NbY₂KO₆ (C2/m) was studied in vdW-DF3-opt1, where its calculated direct band gap equals 3.742 eV. Within TM, ordered Mg₀.₂₅Cd₀.₅Zn₀.₂₅O (R3m) (applied [0001]–[112̄0] shear of +5.4%) is found to have a calculated direct band gap of 0.164 eV. ordered Hg₀.₅Zn₀.₅Se (P3m1) (with the lattice vectors of HgZnS₂) was studied in r2SCAN meta-GGA, where its calculated direct band gap equals 0.391 eV. ZrZnN₂ (I4̄2d) was studied in HSE06 hybrid DFT, where its calculated direct band gap equals 3.529 eV. Within r2SCAN meta-GGA, GaScRb₂Br₆ (R3̄) is found to have a calculated direct band gap of 2.756 eV. ordered Al₀.₅In₀.₅O (I4mm) (uniaxial [110] strain of +2%, laterally clamped) was studied in HSE06 hybrid DFT, where its calculated direct band gap equals 3.303 eV. Within GW (G0W0@r²SCAN), Ag3PS4 (Pmn21) (-1% biaxial strain in the (100) plane) is found to have a calculated direct band gap of 2.245 eV. In experiments on unstrained Ag3PS4 (Pmn21), the optical gap is 2.43 eV (at room temperature, by diffuse reflectance). ilmenite cadmium metastannate (R3̄) was studied in DFT-LDA, where its calculated direct band gap equals 1.178 eV. When it is measured, the band gap is 3.07 eV (ilmenite). B2PAs (P-4m2) (+4.5% shear strain between [100] and [001]) was studied in DFT (PBEsol), where its calculated direct band gap equals 1.119 eV. M'-yttrium tantalate (P2/c) was studied in r2SCAN meta-GGA, where its calculated direct band gap equals 4.985 eV. When YTaO4 (C2/c) is measured, the optical gap is 5.0 eV (single crystal, absorption edge from Tauc plots of polarized transmittance). Within TASK, zinc blende cadmium sulfide (F4̄3m) (uniaxially strained by -0.5% along [001]) is found to have a calculated direct band gap of 2.594 eV. Experiment gives unstrained CdS (zincblende, F-43m) a band gap of 2.53 eV (0 K, direct). cubic CaZrF6 (Fm-3m) (+1.6% biaxial strain in the (001) plane) was studied in GLLB-SC, where its calculated direct band gap equals 11.62 eV. GaInO₃ (R3c) (+1.5% (0001) biaxial strain) was studied in r²SCAN+D3(BJ)-ATM, where its calculated direct band gap equals 2.337 eV. In experiments on unstrained GaInO3 (β-Ga2O3 type, C2/m), the band gap is 3.3 eV (approximate). Within DFT (PBEsol), SiC (silicon carbide) (Imm2) (at a pressure of 10 GPa) is found to have a calculated direct band gap of 1.442 eV. Experimentally, SiC (cubic, F-43m) at ambient pressure has a smallest direct gap of 6.0 eV (300 K). Within r2SCAN meta-GGA, SnHgSe (P3m1) (remark: doubtful: the gap is so narrow that the bands may be crossed or inverted) is found to have a calculated direct band gap of 0.893 eV. Hg2Te2Se3S (Cm) was studied in EV93, where its calculated direct band gap equals 0.829 eV.